Calculated properties

According to PBEsol, Co7Ag in Fmm2 ((001) biaxial strain, ε = +1%) has an a of 5.064 angstrom, a lattice constant b of 8.201 angstrom, a unit-cell edge length c of 8.673 angstrom, a crystallographic density Dx of 9.596 g/cm³, a mean nearest-neighbor separation of 2.455 angstrom and a smallest first-neighbour distance of silver of 2.495 angstrom.
According to PBEsol, ZnCdAs8 in P-1 has an a of 5.325 angstrom, a lattice constant b of 5.422 angstrom, a unit-cell edge length c of 7.893 angstrom, a crystallographic density Dx of 5.720 g/cm³ and a mean nearest-neighbor separation of 2.485 angstrom.
According to r2SCAN, In2GaAlSb2As2 in Cm (-0.8% uniaxial deformation along [001]) has an a of 14.39 angstrom, a lattice constant b of 4.340 angstrom, a unit-cell edge length c of 7.432 angstrom, a crystallographic density Dx of 5.232 g/cm³, a mean nearest-neighbor separation of 2.560 angstrom and a smallest first-neighbour distance of aluminum of 2.453 angstrom.
According to PBEsol, Ag2Mo2O7 (silver dimolybdate) in P-1 has an a of 5.998 angstrom, a lattice constant b of 7.413 angstrom, a unit-cell edge length c of 7.590 angstrom, a crystallographic density Dx of 5.863 g/cm³ and a mean nearest-neighbor separation of 1.861 angstrom. Experiment gives Ag2Mo2O7 (P-1) a = 6.091, b = 7.459, c = 7.667 Å (single crystal, 150 K, single-crystal XRD, on the paper's own axes).